Crystal, Symmetry, Case, observed, Method, Remark, Result
Cd₇S₈Zn, "P3m1, trigonal", -, -, PET-MAD-S 1.6 (machine-learned potential), -, mean lattice thermal conductivity at 300 K 6.464 W/(m K); lattice thermal conductivity across the c axis at 300 K 6.767 W/(m K); lattice thermal conductivity along the c axis at 300 K 5.857 W/(m K); mean lattice thermal conductivity at 300 K with a single isotope of each element 6.661 W/(m K)
CdCN₂ (cadmium cyanamide), "R3̄m, rhombohedral", -, -, PET-OMat-S (machine-learned potential), -, mean lattice thermal conductivity at 300 K 4.663 W/(m K); lattice thermal conductivity across the c axis at 300 K 4.056 W/(m K); lattice thermal conductivity along the c axis at 300 K 5.877 W/(m K); mean lattice thermal conductivity at 300 K with a single isotope of each element 4.690 W/(m K)
CaZn2P2, P-3m1, +3% uniaxial strain along [11-20], "unstrained CaZn2P2 (P-3m1): thermal conductivity 3.3 W/(m K) (295 K, experimental lattice thermal conductivity)", PET-MAD-S 1.6 (machine-learned potential), -, mean lattice thermal conductivity at 300 K 5.531 W/(m K); lattice thermal conductivity across the c axis at 300 K 6.099 W/(m K); lattice thermal conductivity along the c axis at 300 K 4.395 W/(m K); mean lattice thermal conductivity at 300 K with a single isotope of each element 5.717 W/(m K)
pyrite-type zinc diselenide, "Pa3̄, cubic", -, -, PET-OMat-S (machine-learned potential), -, mean lattice thermal conductivity at 300 K 1.215 W/(m K); mean lattice thermal conductivity at 300 K with a single isotope of each element 1.216 W/(m K)
Al₃Ga₂N₅, "I4/mmm, tetragonal", at p = 2 GPa, -, PET-OMAD-S (machine-learned potential), -, mean lattice thermal conductivity at 300 K 23.29 W/(m K); lattice thermal conductivity across the c axis at 300 K 25.36 W/(m K); mean lattice thermal conductivity at 300 K with a single isotope of each element 23.41 W/(m K)
S₄SnZr, "P3̄m1, trigonal", 1/1 SL, -, PET-OMat-S+D3(BJ) (machine-learned potential), -, mean lattice thermal conductivity at 300 K 9.080 W/(m K); lattice thermal conductivity across the c axis at 300 K 12.86 W/(m K); lattice thermal conductivity along the c axis at 300 K 1.518 W/(m K); mean lattice thermal conductivity at 300 K with a single isotope of each element 9.297 W/(m K)
B3 beryllium telluride, -, -, -, DFT-r2SCAN, -, mean lattice thermal conductivity at 300 K 78.79 W/(m K); mean lattice thermal conductivity at 300 K with a single isotope of each element 159.1 W/(m K)
AlB₂N₃, "P6₃mc, hexagonal", at p = 4 GPa, -, PET-OMAD-S (machine-learned potential), -, mean lattice thermal conductivity at 300 K 111.6 W/(m K); lattice thermal conductivity across the c axis at 300 K 131.2 W/(m K); lattice thermal conductivity along the c axis at 300 K 72.53 W/(m K); mean lattice thermal conductivity at 300 K with a single isotope of each element 118.8 W/(m K)
GaN₂Sc, "Pmc2₁, orthorhombic", -, -, PET-MAD-S 1.6 (machine-learned potential), -, mean lattice thermal conductivity at 300 K 42.47 W/(m K); mean lattice thermal conductivity at 300 K with a single isotope of each element 43.45 W/(m K)
HfGeO4, Pmmm, -, -, DFT-r2SCAN, doubtful: two programs disagree under PBEsol, mean lattice thermal conductivity at 300 K 7.716 W/(m K); mean lattice thermal conductivity at 300 K with a single isotope of each element 7.760 W/(m K)
AlCdO₄Sc, "R3m, rhombohedral", -, -, DFT-r2SCAN, doubtful, mean lattice thermal conductivity at 300 K 8.492 W/(m K); lattice thermal conductivity across the c axis at 300 K 10.69 W/(m K); mean lattice thermal conductivity at 300 K with a single isotope of each element 8.588 W/(m K)
Al₅GaN₆, "P3m1, trigonal", -1% axial strain in the [0001] direction, -, PET-OMat-S (machine-learned potential), -, mean lattice thermal conductivity at 300 K 119.0 W/(m K); lattice thermal conductivity across the c axis at 300 K 146.1 W/(m K); lattice thermal conductivity along the c axis at 300 K 64.68 W/(m K); mean lattice thermal conductivity at 300 K with a single isotope of each element 122.9 W/(m K)
SSe₂Zn₃, "Cmc2₁, orthorhombic", -, -, DFT-r2SCAN, -, mean lattice thermal conductivity at 300 K 13.85 W/(m K); mean lattice thermal conductivity at 300 K with a single isotope of each element 14.47 W/(m K)
GaN₅Sc₃Y, "R3m, rhombohedral", -, -, DFT-r2SCAN, doubtful, mean lattice thermal conductivity at 300 K 5.671 W/(m K); lattice thermal conductivity across the c axis at 300 K 6.917 W/(m K); lattice thermal conductivity along the c axis at 300 K 3.180 W/(m K); mean lattice thermal conductivity at 300 K with a single isotope of each element 5.681 W/(m K)
wurtzite ZnO, P63mc, -, "thermal conductivity 0.6 W/(cm K), thermal conductivity 60 W/(m K) (wurtzite, in the basal plane), thermal conductivity 54 W/(m K) (single crystal, along c, 300 K)", PET-MAD-S 1.6 (machine-learned potential), -, mean lattice thermal conductivity at 300 K 52.87 W/(m K); lattice thermal conductivity across the c axis at 300 K 48.18 W/(m K); lattice thermal conductivity along the c axis at 300 K 62.26 W/(m K); mean lattice thermal conductivity at 300 K with a single isotope of each element 59.36 W/(m K)
CuK₅Sb₂, "R3̄m, rhombohedral", -, -, PET-OMat-S+D3(BJ) (machine-learned potential), -, mean lattice thermal conductivity at 300 K 0.647 W/(m K); lattice thermal conductivity across the c axis at 300 K 0.644 W/(m K); lattice thermal conductivity along the c axis at 300 K 0.655 W/(m K); mean lattice thermal conductivity at 300 K with a single isotope of each element 0.648 W/(m K)
HgSe₄Zn₃, "P4̄3m, cubic", -, -, DFT-PBEsol, -, mean lattice thermal conductivity at 300 K 3.499 W/(m K); mean lattice thermal conductivity at 300 K with a single isotope of each element 3.562 W/(m K)
diamond cubic silicon, "Fd3̄m, cubic", -, "thermal conductivity 156 W/(m K) (300 K, handbook value)", DFT-PBEsol, -, mean lattice thermal conductivity at 300 K 130.7 W/(m K); mean lattice thermal conductivity at 300 K with a single isotope of each element 137.0 W/(m K)
C₅Si₄Sn, "R3m, rhombohedral", -, -, DFT-r2SCAN, doubtful, mean lattice thermal conductivity at 300 K 133.4 W/(m K); lattice thermal conductivity along the c axis at 300 K 51.45 W/(m K); mean lattice thermal conductivity at 300 K with a single isotope of each element 165.5 W/(m K)
AsKLi₂, "Pmmn, orthorhombic", -, -, PET-OMAD-S+D3(BJ) (machine-learned potential), -, mean lattice thermal conductivity at 300 K 2.159 W/(m K); mean lattice thermal conductivity at 300 K with a single isotope of each element 2.182 W/(m K)
IrKSe₂, "R3̄m, rhombohedral", -, -, DFT-r2SCAN, doubtful: two programs disagree under PBEsol, mean lattice thermal conductivity at 300 K 6.652 W/(m K); lattice thermal conductivity across the c axis at 300 K 8.788 W/(m K); lattice thermal conductivity along the c axis at 300 K 2.380 W/(m K); mean lattice thermal conductivity at 300 K with a single isotope of each element 6.770 W/(m K)
CaMg2Sb2, P-3m1, -, "thermal conductivity 4.55 W/(m K) (polycrystal, 295 K, laser flash)", DFT-r2SCAN, -, mean lattice thermal conductivity at 300 K 5.490 W/(m K); lattice thermal conductivity across the c axis at 300 K 5.723 W/(m K); lattice thermal conductivity along the c axis at 300 K 5.024 W/(m K); mean lattice thermal conductivity at 300 K with a single isotope of each element 5.565 W/(m K)
SrMgS2O8, R-3, -, -, DFT-PBEsol, doubtful: two programs disagree under PBEsol, mean lattice thermal conductivity at 300 K 1.589 W/(m K); lattice thermal conductivity across the c axis at 300 K 1.800 W/(m K); lattice thermal conductivity along the c axis at 300 K 1.166 W/(m K); mean lattice thermal conductivity at 300 K with a single isotope of each element 1.593 W/(m K)
AsGa₃Sb₂, "Cmc2₁, orthorhombic", -, -, PET-OMat-S (machine-learned potential), -, mean lattice thermal conductivity at 300 K 13.17 W/(m K); mean lattice thermal conductivity at 300 K with a single isotope of each element 13.34 W/(m K)